Cs2BaSn2Te4 (space group C2/m)
functional: optB88-vdW
remark: without LO-TO splitting
highest Γ-point phonon frequency: 147 1/cm

TaMo5 (space group Cmmm), (001)-plane biaxial strain: +2%
functional: r2SCAN
remark: without LO-TO splitting
highest Γ-point phonon frequency: 264 1/cm

Zn2GaPN4 (space group I-4)
functional: PBEsol
remark: without LO-TO splitting
highest Γ-point phonon frequency: 869 1/cm

AgZnPO4 (space group I-4), +1.6% biaxial strain in the (001) plane, other dimensions held
functional: r2SCAN+D3(BJ)
remark: without LO-TO splitting
highest Γ-point phonon frequency: 1010 1/cm

Ba2AgAsO6 (space group I4/m)
functional: r2SCAN
remark: without LO-TO splitting
highest Γ-point phonon frequency: 665 1/cm

NbTi3C2 (space group Pm)
functional: PET-OMat-S (machine-learned potential)
remark: without LO-TO splitting
highest Γ-point phonon frequency: 681 1/cm

rubidium hexafluoridobromate(V) (space group R-3m)
functional: r2SCAN+D3(BJ)-ATM
remark: without LO-TO splitting
highest Γ-point phonon frequency: 565 1/cm
expt.: RbBrF6 (R-3): highest zone-centre phonon 564 cm⁻¹ (powder, Raman spectroscopy at room temperature)

Ta2Co (space group I4/mcm), (001)-plane biaxial strain: -2%
functional: HSE06
remark: without LO-TO splitting
highest Γ-point phonon frequency: 322 1/cm